Computed values

Crystal  Space group  System  expt.  Theory  V/N [Å³/atom]
CaYMn2O6  Pmc21  -  -  DFT-r2SCAN  10.7
Zr3N4  Cmcm  no spin  Zr3N4 (I-43d): volume 10.94 Å³/atom (diffraction)  DFT-r2SCAN  12.3
ZnSbF6  P-1, #2  NSP calculation  -  r²SCAN+U+rVV10  13.1
AuCuNiSe  I4/mmm, #139  -  -  r²SCAN+rVV10  15.8
In5AlO4  P-1  -  -  DFT-r2SCAN  16.6
Pt3Ru2V5  P4/mmm, #123  -  -  DFT-r2SCAN  14.6
CuMoS2  P-1  -  -  r²SCAN+rVV10  15.7
HgCuPu  P6_3/mmc, #194  -  -  DFT-r2SCAN  20.2
In2PtSe5  C2/c, #15  -  -  r²SCAN+rVV10  24.6
Ti5Si4  P4_12_12, #92  -  -  DFT-r2SCAN  15.1
Cu5FeGa4Rh2O13  P-6m2  -  -  r²SCAN+U+rVV10  11.1
Cr9Te  P4/nmm, #129  -  -  r²SCAN+rVV10  15.7
Ta3O4N  P3c1, #158  -  -  DFT-r2SCAN  11.9
LaTi4Pd2  P-3m1  -  -  DFT-r2SCAN  19.7
pure-silica chabazite (SiO2)  R-3m  -  SiO2 (P3221): volume 12.55 Å³/atom (diffraction)  r²SCAN+rVV10  21.9
BeCN2  Pna21  -  -  r²SCAN+rVV10  6.1